Computed values

[GFN1-xTB (tight binding)] NbMoS₃Se, sheet: computed band gap = 0.00 eV
[PBE] CuInTe2 [P3m1] (remark: without LO-TO splitting): highest Γ-point phonon frequency = 182 cm⁻¹
[LDA] NbSi₄C₃Ge₂ [P3m1] (remark: doubtful: it includes the strain energy of another functional's geometry): E_form = 0.14 eV atom⁻¹
[rVV10] hexagonal GST-147 [P3̄m1], +2% biaxial strain in the (0001) plane, other dimensions held: mean nearest-neighbor separation = 3.103 Å, shortest Ge–X distance (X in the first shell) = 3.096 Å, longest Ge bond length in the first coordination shell = 3.096 Å
[PBEsol] Cd₂SSe [P4/mmm], -0.8% uniaxial strain along [001]: mean transverse strain ε_trans = 0.237 %
[MACE-MPA-0 (machine-learned potential)] Pt₂GeSi [Pmc2₁], -1.5% uniaxial strain along [010]: strain energy per atom = 1.561 meV atom⁻¹, stress along the uniaxial loading direction (positive for tension) = -2.033 GPa
[PBEsol] hcp silver: atomic volume = 16.6 A^3/atom; vs measured: volume = 17.81 Å³/atom (diffraction)
[LAK] La₄Y₂O₉ [C2/m], +2% biaxial strain in the (001) plane: computed lowest direct bandgap = 4.476 eV
[PBE+D3(BJ)] S (sulfur) [P3₂21], +3% uniaxial strain along [1-100], other dimensions held: computed lowest direct bandgap = 2.104 eV
[HSE06@PBE] In₂Ga₂SSe₃ [P3m1], -1% biaxial strain in the (0001) plane: computed band gap = 1.53 eV
[LDA] Fe₃RhN [Pm3̄m], +1.6% biaxial strain in the (111) plane, other dimensions held: near-Fermi-level density of states (DOS, window half-width ≈ 0.2 eV) = 1.201 states/eV per atom, spin polarisation in the vicinity of the Fermi level = -5.92 %, maximum site-projected spin moment = 2.036 μ_B, strain energy per atom = 6.445 meV atom⁻¹, average in-plane stress (tensile positive) = 6.991 GPa
[PBEsol] Ti₂Ni₂GeSi₃ [Pm]: atomic volume = 13.6 A^3/atom
[r²SCAN] pyrochlore lutetium titanate [Fd3̄m], -3% biaxial strain in the (001) plane: strain energy per atom = 29.67 meV atom⁻¹, average in-plane stress (tensile positive) = -14.32 GPa
[PBE] tetragonal tungsten trioxide [P4/ncc], -1.5% biaxial strain in the (100) plane: c = 7.850 Å, volumetric mass density = 6.966 g cm⁻³, mean nearest-neighbor separation = 1.842 Å, shortest O–X distance (X in the first shell) = 1.775 Å, longest O bond length in the first coordination shell = 1.916 Å, lattice strain perpendicular to the (100) planes = 0.239 %; vs measured: unstrained WO3 (P21/c): density = 7.16 g/cm³; unstrained WO3 (P4/ncc): a = 5.288, c = 7.863 Å (diffraction)
[r²SCAN] Zr₂Ti₂NbN₅ [C2/m], -2% biaxial strain in the (001) plane: near-Fermi-level density of states (DOS, window half-width ≈ 0.2 eV) = 0.371 states/eV per atom, strain energy per atom = 15.15 meV atom⁻¹, average in-plane stress (tensile positive) = -11.26 GPa
[PET-OMat-S (machine-learned potential)] WMoO6 [P4/n], +2% uniaxial strain along [100]: atomic volume = 14.4 A^3/atom
[rigid-ion Morse (force field)] SnGe₂O₆ [C2/c], +0.5% biaxial strain in the (001) plane: lowest q = 0 optical phonon frequency ν_opt (minus sign if imaginary) = 108.3 cm⁻¹
[PBEsol] Cs2PbSnCl6 [P4/m], -2% uniaxial strain along [110]: conduction-band effective mass = 0.23 m_0
[SevenNet-l3i5 (machine-learned potential)] TiZrC2 [P4/nmm]: atomic volume = 11.7 A^3/atom
[PBE] Si₃C₅, sheet, +1.6% biaxial strain in its plane: mean nearest-neighbor separation = 1.605 Å, thickness d from the bottommost to the topmost atom = 3.160 Å, shortest C–X distance (X in the first shell) = 1.375 Å, longest C bond length in the first coordination shell = 1.759 Å
[PBEsol] Ge3C5 [Cm] (remark: doubtful: the gap is so narrow that the bands may be crossed or inverted): computed band gap = 0.13 eV
[PBE] MgHgZn₂O₄ [P3m1], +4.5% shear strain between [0001] and [1-100]: mean nearest-neighbor separation = 2.015 Å, shortest Zn–X distance (X in the first shell) = 1.966 Å, longest Zn bond length in the first coordination shell = 2.041 Å
[PBE] RuCu₄Al₇ [Pmmm]: E_form = -0.13 eV atom⁻¹
[r²SCAN] BiSbTe₃, sheet: average in-plane Young's modulus Y2D = 58.45 N/m